{"formula": "mercury telluride (HgTe)", "sg": "F-43m, No. 216", "case": "uniaxial strain ε = +1% along [111]", "xc": "MN15", "theoretical E_g (direct) [eV]": 0.919, "experiment": "unstrained HgTe (F-43m): band gap = 0 eV (a semimetal, at an unstated temperature)"}
{"formula": "Cs2Cd2SSe2", "sg": "C2/m", "case": "+2% biaxial strain in the (100) plane, other dimensions held", "xc": "HSE06", "theoretical E_g (direct) [eV]": 2.262, "E(ε) − E(0) [meV atom⁻¹]": 3.788, "average in-plane normal stress (+ tensile, − compressive) [GPa]": 0.820}
{"formula": "Cd2Zn3S2Se3", "sg": "Imm2, No. 44", "case": "uniaxial strain ε = -1.5% along [010]", "xc": "LDA", "theoretical E_g (direct) [eV]": 0.783}
{"formula": "ScAsO3", "sg": "R3m", "xc": "DD-RSH-CAM+SOC", "theoretical E_g (direct) [eV]": 7.031}